Relaxed structures from a DFT study of ZnTe (F-43m) with Li on 6.25% of the Zn sites (1.1×10²¹ cm⁻³); periodic array of neutral dopants, at the undoped r2SCAN+rVV10 lattice

They can include metastable forms, forms that only their symmetry keeps from distorting, and reference structures, such as a clean host or a free molecule. Many lattices were held, and may come from another functional.

A doped cell (LiZn15Te16), relaxed in r2SCAN on the undoped crystal's lattice:
{"group": "I-43m", "cell": {"a": 12.163}, "sites": [["Li", "2a", 0, 0, 0], ["Te", "8c", 0.126, 0.126, 0.126], ["Te", "24g", 0.1243, 0.1243, 0.6259], ["Zn", "6b", 0, 0, 0.5], ["Zn", "24g", 0.0028, 0.2497, 0.2497]]}
